{"compound": "FeGdSi", "space_group": "P4/nmm, #129", "method": "the Hubbard-I limit (on PBEsol, with multiplets scaled to measurement)", "Hubbard-I f-ion valence": 3, "Hubbard-I charge-transfer energy ΔCT (filled bands → f shell) [eV]": 4.9}
{"compound": "Ag2Se (silver selenide)", "space_group": "R-3, #148", "method": "DFT (r2SCAN)", "calculated density [g/cm³]": 5.72, "decomposition energy (negative if stable) [meV/atom]": 80, "crystal binding energy relative to isolated atoms [eV atom⁻¹]": 2.81, "expt.": "Ag2Se (P212121): density = 8.187 g/cm³, cohesive energy = 2.91 eV per atom (heats of formation)"}